First-principles data

At the PET-MAD-S 1.6 (machine-learned potential) level, Ca3La3Sn2 (space group Pmmm) (ε_biax = -4.5% in the (001) plane) shows a V/N of 30 A^3/atom. According to DFT (LDA), lead metastannate (space group P4mm) has a V/N of 14 A^3/atom. In experiments on PbSnO3 (Fd-3m), the volume is 15.39 Å³/atom (diffraction). According to MACE-MPA-0 (machine-learned potential), double perovskite Ba2CaIrO6 (remark: not the ground state) has a V/N of 15 A^3/atom. As measured, Ba2CaIrO6 (Fm-3m) has a volume of 14.63 Å³/atom (298 K, diffraction). According to vdW-DF-cx, B1 cadmium oxide has a V/N of 13 A^3/atom. In experiments on CdO (Fm-3m), the volume is 12.95 Å³/atom (diffraction). At the DFT-PBEsol level, Sn4S5Se3 (space group Cm) (-3% biaxial strain in the (100) plane) shows a V/N of 24 A^3/atom. At the DFT-PBEsol level, HfOS (space group P213) shows a V/N of 15 A^3/atom. According to GFN1-xTB (tight binding), GaInN2 (space group P-4m2) (P = 1.5 GPa) has a V/N of 15 A^3/atom. At the DFT-PBEsol level, Ge3Se2Te (space group Immm) shows a V/N of 23 A^3/atom.